compound; symmetry; case; theory; remark; average volume per atom [A^3/atom]; measured
La4CuO7; C2/m; +0.8% uniaxial strain along [100]; MACE-MPA-0 (machine-learned potential); -; 15.5; -
CrPd2Te4; C2/m; FM configuration; DFT (LDA); -; 21.6; -
KRbSZn; F-43m; -; AM05+U; -; 30.3; -
Al2CuPSe2; I-4m2; -; DFT (LDA); -; 20.6; -
CoIrMnPb; F-43m; -; PET-OMat-S (machine-learned potential); -; 15.7; -
Au2In3Sn2; I4mm; -; SevenNet-0 (machine-learned potential); -; 24.5; -
CdPbO3; R-3; -; hybrid DFT (HSE06); -; 14.0; -
Nb2RuTaW4; R-3m; -; DFT (PBEsol); -; 16.0; -
Hf4Se5Te5Ti; P3m1; uniaxial [1-100] strain of +1.5%; r2SCAN+rVV10; -; 27.6; -
Sc5AlTe4; I4/m; at 0.5 GPa; DFT (r2SCAN); -; 25.0; -
B2 MnNi; Pm-3m; +1% (001) biaxial strain; OFR2; -; 12.0; unstrained MnNi (Pm-3m): volume 13.23 Å³/atom (diffraction)
Sr2Mn4SnSi3; Amm2; -; DFT (PBEsol); -; 18.1; -
Ge2Li2Te3; C2/m; -; DFT (PBEsol); -; 28.0; -
CdCu2In2Se5; Cm; +1.6% (001) biaxial strain; hybrid DFT (HSE06); -; 26.0; -
Co3Ni3TaW; Amm2; -; PET-OMat-S (machine-learned potential); -; 11.9; -
Pb3BeS4; P4/mmm; -; PET-MAD-S 1.6 (machine-learned potential); -; 25.2; -
CdMgTe2; P-4m2; -; MACE-MPA-0 (machine-learned potential); -; 35.7; -
K3TaSeTe3; R3m; -; hybrid DFT (HSE06); -; 38.8; -
Fe2NiPd; P4/mmm; -; SevenNet-0 (machine-learned potential); -; 12.4; -
Al2P4N3As3; Amm2; -; rVV10; -; 18.5; -
ε-iron; -; -; EAM (force field); -; 11.7; Fe (Im-3m): volume 11.64 Å³/atom (10 K, diffraction)
Ti3Cu4; I4/mmm; +1.2% biaxial strain in the (001) plane; EAM (force field); -; 14.5; unstrained Ti3Cu4 (I4/mmm): volume 13.86 Å³/atom (diffraction)
AuMn4Tb; F-43m; -; DFT (PBEsol); not the ground state; 14.1; -
CuIrMo4TaW; Pmm2; +1% (010) biaxial strain; hybrid DFT (HSE06); -; 15.4; -